First-principles data

CsS (space group P-6m2) by HSE06 -> calculated E_gap 2.52 eV
ScGe2SbSe5 (space group Cm) by HSE06 -> cell parameter a 12.70 Å, unit cell dimension b 5.632 Å, unit-cell parameter c 8.981 Å, theoretical density 5.136 g/cc, average distance from each atom to its closest neighbor 2.587 Å, conventional-cell β 134.6 degrees
GaAl2BN4 (space group I-42m) by PBEsol+D3(BJ) -> E_form -1.11 eV atom⁻¹
K2RbYI6 (space group R3) by SevenNet-l3i5 (machine-learned potential) (remark: without LO-TO splitting) -> top zone-centre optical mode 139 cm^-1
TaTi3CN3 (space group P4mm) by LDA (remark: doubtful: it includes the strain energy of another functional's geometry) -> E_form -1.70 eV atom⁻¹
SnSe2 (space group I4/mcm) by rMS-RPBEl -> cell volume per atom 26.1 Å3/atom; vs expt.: SnSe2 (P-3m1): volume = 25.73 Å³/atom (diffraction)
B2NP (space group R3m) by WC -> calculated E_gap 0.17 eV
K2TaSBr5 (space group I4mm) by r²SCAN -> cell volume per atom 31.5 Å3/atom